DFT results

[WC] AgCu3Al3 (R3m): electronic density of states near the Fermi level (within about 0.2 eV) = 0.301 states/eV per atom
[r²SCAN] rhombohedral PbCrF6 (R-3m, #166): electronic density of states near the Fermi level (within about 0.2 eV) = 0.654 states/eV per atom, spin polarization ratio near the Fermi energy = 100 %, maximum spin magnetic moment on a single atom = 2.042 μB
[WC] SrCuSn (P63/mmc): electronic density of states near the Fermi level (within about 0.2 eV) = 0.899 states/eV per atom
[r²SCAN] Y2CrMoCSi2 (Cm): electronic density of states near the Fermi level (within about 0.2 eV) = 0.307 states/eV per atom
[BLYP] tetragonal HfCrN (P4/nmm, #129), uniaxial strain ∥ [001]: +2%: electronic density of states near the Fermi level (within about 0.2 eV) = 0.538 states/eV per atom, ΔE vs. the undeformed cell = 3.932 meV/atom, stress along the uniaxial loading direction (positive for tension) = 5.418 GPa
[r²SCAN] orthorhombic Co3PdPt2 (Amm2, #38): electronic density of states near the Fermi level (within about 0.2 eV) = 0.657 states/eV per atom, spin polarization ratio near the Fermi energy = -61.19 %, maximum spin magnetic moment on a single atom = 2.186 μB
[GGA-PBEsol] orthorhombic PdAg2CuSn2 (Immm, #71), cell parameters taken from NiAg2CuSn2: electronic density of states near the Fermi level (within about 0.2 eV) = 0.368 states/eV per atom
[HSE12s] orthorhombic MgTi3Ir2NiIn2 (Amm2, #38): electronic density of states near the Fermi level (within about 0.2 eV) = 0.356 states/eV per atom
[GGA-PBEsol] AgInTe2 (P3m1) (remark: doubtful: the average over energy may be far from the value at the Fermi level itself, and can even change the other way): electronic density of states near the Fermi level (within about 0.2 eV) = 0.177 states/eV per atom
[r²SCAN] BeHg2SSe2 (P3m1): electronic density of states near the Fermi level (within about 0.2 eV) = 0.401 states/eV per atom
[r²SCAN] wolfram: electronic density of states near the Fermi level (within about 0.2 eV) = 0.394 states/eV per atom, average electron speed at the Fermi level = 8.470 10⁵ m/s, polycrystalline shear modulus in the Voigt-Reuss-Hill approximation = 160.9 GPa, polycrystalline Young's modulus (Hill) = 413.5 GPa, c11 = 554.2 GPa, c12 = 203.3 GPa; vs experiment: shear modulus 160.6 GPa (bcc), Young's modulus 390 GPa (fibre, tensile), C11 522.4 GPa (single crystal, 300 K), C12 205 GPa (bcc)
[SCAN] trigonal HgGe3C2 (P3m1, #156): electronic density of states near the Fermi level (within about 0.2 eV) = 0.275 states/eV per atom
[rev-vdW-DF2] trigonal GeSiC (P-3m1, #164), (0001) in-plane biaxial strain of -3.6%: electronic density of states near the Fermi level (within about 0.2 eV) = 0.169 states/eV per atom, ΔE vs. the undeformed cell = 43.58 meV/atom, average in-plane stress (tensile positive) = -13.79 GPa
[GGA-PBEsol] monoclinic Ta2Se3 (P21/m, #11), (001) in-plane biaxial strain of -3%: electronic density of states near the Fermi level (within about 0.2 eV) = 0.357 states/eV per atom, ΔE vs. the undeformed cell = 17.62 meV/atom, average in-plane stress (tensile positive) = -5.013 GPa
[vdW-DF-cx] tetragonal TaAg8 (I4/mmm, #139): electronic density of states near the Fermi level (within about 0.2 eV) = 0.616 states/eV per atom
[GGA-PBEsol] rhombohedral KErO2 (R-3m, #166) (remark: doubtful: the run may have ended in a false, metastable or unconverged electronic or spin state): electronic density of states near the Fermi level (within about 0.2 eV) = 1.424 states/eV per atom, average electron speed at the Fermi level = 0.483 10⁵ m/s, spin polarization ratio near the Fermi energy = -100 %
[GGA-PBEsol] tetragonal SrPtCuGa2 (P4/nmm, #129), (001) in-plane biaxial strain of +1.5% (remark: doubtful): electronic density of states near the Fermi level (within about 0.2 eV) = 0.499 states/eV per atom
[r2SCAN+SOC] Sc2Rh4Cu2B (I4/mmm): electronic density of states near the Fermi level (within about 0.2 eV) = 0.255 states/eV per atom
[GGA-PBEsol] rhombohedral Pd2Te3 (R-3m, #166): electronic density of states near the Fermi level (within about 0.2 eV) = 0.382 states/eV per atom
[GGA-PBEsol] B2 VRu (Pm-3m): electronic density of states near the Fermi level (within about 0.2 eV) = 1.609 states/eV per atom, average electron speed at the Fermi level = 3.088 10⁵ m/s, polycrystalline shear modulus in the Voigt-Reuss-Hill approximation = 84.91 GPa, polycrystalline Young's modulus (Hill) = 231.0 GPa, c11 = 355.1 GPa, c12 = 236.0 GPa
[HSE] Hf5TaAg2 (P-4m2), +2.4% uniaxial strain along [001], other dimensions held: electronic density of states near the Fermi level (within about 0.2 eV) = 0.673 states/eV per atom, ΔE vs. the undeformed cell = 8.429 meV/atom, stress along the uniaxial loading direction (positive for tension) = 5.402 GPa
[HSE] orthorhombic W5Ag3 (Cmm2, #35): electronic density of states near the Fermi level (within about 0.2 eV) = 0.452 states/eV per atom
[WC] tetragonal Ta2Ir (I4/mmm, #139): electronic density of states near the Fermi level (within about 0.2 eV) = 0.942 states/eV per atom, average electron speed at the Fermi level = 3.775 10⁵ m/s
[GGA-PBEsol] orthorhombic Ag5Al4 (Immm, #71), (010) in-plane biaxial strain of -1.2%: electronic density of states near the Fermi level (within about 0.2 eV) = 0.336 states/eV per atom, ΔE vs. the undeformed cell = 0.224 meV/atom, average in-plane stress (tensile positive) = -0.170 GPa